Simulation summary

Formula  Symmetry  System  lab value  Functional  Incompressibility [GPa]
Ti4CN3  I4/mmm, #139  -  -  PET-OMat-S (machine-learned potential)  262
AlAgMoTi  Pmmm, #47  -  -  DFT (PBEsol)  163
Zn4SeS3Br4  P1, #1  -  -  PET-MAD-S 1.6+D3(BJ) (machine-learned potential)  22
AuK3Rb2O2Te  Pmm2, #25  -  -  DFT (PBEsol)  24
Al2Be2Si2P5N  P1, #1  -  -  PET-OMat-S+D3(BJ) (machine-learned potential)  103
Zn5BeS3Te3  P3m1, #156  -  -  DFT (PBEsol)  62
CdAgNaGeO4  I-4, #82  -  -  DFT (PBEsol)  86
Sc3Al2N5  I4/mmm  -  -  DFT (PBEsol)  221
AuPdTi2La  I4mm, #107  -  -  MACE-MPA-0 (machine-learned potential)  94
cristobalite-type BPO4  I-4, #82  under an applied pressure of 8 GPa  BPO4 (I-4): bulk modulus 56 GPa (powder, high-pressure X-ray diffraction)  PET-OMAD-S (machine-learned potential)  88
Al6As5N  P31m, #157  -  -  DFT (r2SCAN)  89
CuCsClI  Cmcm, #63  -  -  DFT (PBEsol)  19
TiTe3  P21/m  -  -  rVV10  35
Co3Cu  P4/mmm  -  -  EAM (force field)  158
ZnNiCoGe  I-4m2, #119  -  -  DFT (PBEsol)  191
SrGeS2  Pm, #6  -  -  PET-OMat-S (machine-learned potential)  42